Calculated properties

Within r2SCAN, the (10-14) surface of CrNi3Sb4 in P-3m1 is found to have a work function of 4.64 eV.
TlPO3 in P-42_1c, No. 114 was studied in HSE06, where its calculated least direct gap equals 4.59 eV.
The (101) surface of La4Bi2O9 in P1 was studied in r2SCAN, where its surface energy equals 0.50 J/m².
Sr2La2O5 in R-3m, No. 166 was studied in r2SCAN, where its shear modulus equals 45 GPa and its Young's modulus equals 118 GPa.
NaMg30AlO32 in P4/mmm, No. 123 was studied in r2SCAN, where its bulk modulus equals 166 GPa.
Li2ZnW2O8 in P-1 was studied in r2SCAN+U, where its energy to give off O2 equals 6.12 eV per molecule and its mass that the first step gives off as O2 equals 8.3 %.
Within r2SCAN, Pb7SiO16 in Immm, No. 71 is found to have a density of 9.07 g/cm³, an energy above competing phases of 93 meV/atom, a cohesive energy of 4.04 eV/atom and a states at Fermi level of 0.05 per eV per atom.
A (001)-oriented surface of Zr5N2 in C2/c, No. 15 was studied in PBEsol, where its work function equals 2.98 eV.
Ba3Ta6Si4O26 in P-62m, No. 189 was studied in HSE06, where its energy of formation equals -3.09 eV per atom.
Within RPBE against the same mixture relaxed again, CaAl2O4 in P21/m (compare: mixture) is found to have an energy in RPBE above the mixture of its competing phases of 49 meV per atom.
ThIr5 in P6/mmm, No. 191 was studied in r2SCAN, where its volume equals 17.6 Å³ per atom. Experiment gives it a volume of 17.51 Å³/atom (diffraction).
Within r2SCAN, of the electrons alone, at long wavelengths, HgCd4Te5 in R3m is found to have a refractive index of 2.947 and a birefringence of 0.077.
Within r2SCAN0, Pd8Pt7WF48 in R-3, No. 148 is found to have a density of 6.51 g/cm³ and an energy above competing phases of 36 meV/atom.
TiTa2B4 in Immm, No. 71 was studied in r2SCAN, where its shear modulus equals 238 GPa and its Young's modulus equals 560 GPa.
Within r2SCAN, a (112)-oriented surface of BaZnInPb2 in I4mm, No. 107 is found to have an adsorption energy of whole H2O in r2SCAN of -0.66 eV.
Within r2SCAN, Bi2InO4F in I-4m2, No. 119 is found to have a volume of 15.9 Å³ per atom.
Within r2SCAN, K6HgS4 in P6_3mc, No. 186 is found to have an electronic permittivity by r2SCAN of 3.56.
Within r2SCAN, against HSE06's band edges, a Co_{i} center in BaMgO2 in P3_121, No. 152 is found to have a defect's donor level, below the conduction-band bottom of 0.86 eV and a defect's deepest level, from the nearer band edge of 2.27 eV.
SrZrO3 in Pnma was studied in r2SCAN, where its volume equals 13.9 Å³ per atom. In experiments on it, the volume is 13.79 Å³/atom (diffraction).
Ir3Si2 in Pnma, No. 62 was studied in r2SCAN, where its density equals 14.28 g/cm³, its energy above competing phases equals 273 meV/atom and its states at Fermi level equals 0.50 per eV per atom. In the lab, Ir3Si2 (hexagonal, P63/mmc) shows a density of 15.22 g/cm³.
Within r2SCANh, TlY17Ir6O36 in P1 (no spin) is found to have a calculated band gap of 2.12 eV.
Within r2SCAN, from the Fermi surface, U2GaAl3 in R-3m is found to have a mean plasma frequency of 2.34 eV.
Ca2Mg2P3 in C2/m, No. 12 was studied in HSE06, where its calculated least direct gap equals 1.30 eV.
Within r2SCAN, β-Cu2HgI4 is found to have a density of 5.93 g/cm³, an energy above competing phases of 3 meV/atom and a cohesive energy of 2.17 eV/atom. In the lab, Cu2HgI4 (I-42m) shows a density of 6.116 g/cm³ (tetragonal (red)).
Within r2SCAN, the (010) surface of Cs2LiNbO4 in Cmc21 is found to have an ionization potential of 4.29 eV.
Ba24CrSi7O40 in I-4m2 was studied in r2SCAN, where its shear modulus equals 40 GPa and its Young's modulus equals 104 GPa.
Sc7MoB24O48 in P1, No. 1 was studied in r2SCAN, where its energy of formation equals -2.80 eV per atom.
Within r2SCAN, Nd4CuTe3 in Cmmm, No. 65 (remark: 4f moments left out; the magnetic order is undecided) is found to have a largest atomic moment of 0.05 μB, a magnetisation of 0.03 T and a size of the spin polarisation at Fermi level of 22 %.
Within r2SCAN, Si at infinite dilution in Co15SiB16 in Cm, No. 8 (remark: with the Si on B) is found to have a heat of solution of the dopant of 0.82 eV, a heat of solution of the dopant at saturation of 1.77 eV, a change of volume by one atom of the dopant of 7.3 Å³ and a binding energy of the dopant with a vacancy of 0.79 eV.
A (001)-oriented surface of B11 TiAg was studied in r2SCAN, where its adsorption energy of H2O by r2SCAN equals -0.25 eV, its adsorption energy of NH3 by r2SCAN equals -0.35 eV and its adsorption energy of H2O less that of NH3 by r2SCAN equals 0.10 eV.
Within r2SCAN, Sc17VB36 in R-3m, No. 166 is found to have an energy of formation of -0.90 eV per atom.
Within r2SCAN+rVV10, Rb4SCl2 in I4_1/amd, No. 141 is found to have a net moment of 0.00 μB per atom.